First-principles data

According to DFT (PBEsol), B20 ReSi has an energy of formation of -0.36 eV/atom. As measured, it has a formation enthalpy of -52.7 kJ/mol, or -0.273 eV/atom (298 K).

According to vdW-DF3-opt2, orthorhombic YbCl2 [Pbca] has an energy of formation of -2.47 eV/atom. In the lab, it shows a formation enthalpy of -181.8 kcal/mol (298 K, second-law vapor pressure).

At the r2SCAN+D3 level, siderite (FeCO3) (remark: D3 may have made this false) shows an energy of formation of -1.47 eV/atom. Experimentally, FeCO3 (R-3c) has a formation enthalpy of -747.68 kJ/mol (siderite, 298 K).

At the DFT (PBE) level, B1 BaO shows an energy of formation of -2.52 eV/atom. In experiments on BaO (Fm-3m), the formation enthalpy is -558.2 kJ/mol, or -2.893 eV/atom (298 K).

At the hybrid DFT (HSE06) level, α-quartz-type GaAsO4 [P3121] shows an energy of formation of -1.58 eV/atom. Experiment gives it a formation enthalpy of -240.6 kcal/mol (298 K).

At the r2SCAN+D3 level, half-Heusler ZrCoSb [F-43m] shows an energy of formation of -0.80 eV/atom.

At the r2SCAN+rVV10 level, monoclinic Eu2W3O12 [C2/c] shows an energy of formation of -2.69 eV/atom.

According to BEEF-vdW, perovskite HoCoO3 has an energy of formation of -2.31 eV/atom.

At the SCAN level, CsCl-type LaMg shows an energy of formation of -0.13 eV/atom. In the lab, it shows a formation enthalpy of -4.3 kcal/mol (298 K).

According to HSE06, corrected for spin-orbit coupling, hexagonal BaSn5 [P6/mmm] has an energy of formation of -0.28 eV/atom.

At the vdW-DF-cx level, bowieite (Rh2S3) shows an energy of formation of -0.58 eV/atom. Measurements on Rh2S3 (Pbcn) find a formation enthalpy of -262.8 kJ/mol (298 K).

According to BLYP, triclinic Rb2In2(Te4O10)(TeO3)2 [P-1] has an energy of formation of -1.25 eV/atom.

At the PET-OMATPES (a learned potential that was trained on r2SCAN), at its own relaxed structure and not DFT's level, MnP-type PtSi shows an energy of formation of -0.70 eV/atom. Experimentally, PtSi (Pnma) has a formation enthalpy of -120 kJ/mol (298.15 K).

According to r2SCAN+rVV10, NaLiHSiB3O8 [P21/c] has an energy of formation of -2.54 eV/atom.

According to PBE0, trigonal Li2ZrF6 [P-31m] has an energy of formation of -3.59 eV/atom.

According to r2SCAN+rVV10, trigonal Bi4GeTe7 [P-3m1] has an energy of formation of -0.23 eV/atom. Experimentally, it has a formation enthalpy of -231.7 kJ/mol (powder, 298 K, EMF of concentration cells).

According to DFT (PBEsol), orthorhombic In4Te3 [Pnnm] has an energy of formation of -0.25 eV/atom. When it is measured, the formation enthalpy is -235.5 kJ/mol (powder, 298.15 K, bomb calorimetry of the reaction with Te to InTe).

At the RPA level, Heusler Pd2TiSn [Fm-3m] (on the r2SCAN structure) (remark: from hcp Ti and white Sn) shows an energy of formation of -0.70 eV/atom.

At the optB88-vdW level, cubic CoSe2 [Pa-3] shows an energy of formation of -0.30 eV/atom. In the lab, CoSe2 (Pa-3) shows a formation enthalpy of -92.5 kJ/mol, or -0.32 eV/atom (298.15 K, from cell measurements at 343 to 431 K, electrochemical cell).

According to r2SCANh, orthorhombic EuF3 [Pnma] has an energy of formation of -4.07 eV/atom. When it is measured, the formation enthalpy is -1612 kJ/mol.

According to optB86b-vdW, β-Ti3Au has an energy of formation of -0.39 eV/atom.

At the hybrid DFT (HSE06) level, pyrochlore Sn2Ta2O7 shows an energy of formation of -2.21 eV/atom.

According to vdW-DF2, Ba2ZnV2O8 [P21/c] has an energy of formation of -2.94 eV/atom.

At the rVV10 level, Ca(OH)2 [P-3m1] shows an energy of formation of -2.01 eV/atom. Experimentally, it has a formation enthalpy of -986.1 kJ/mol (298.15 K, assessed experimental reference value).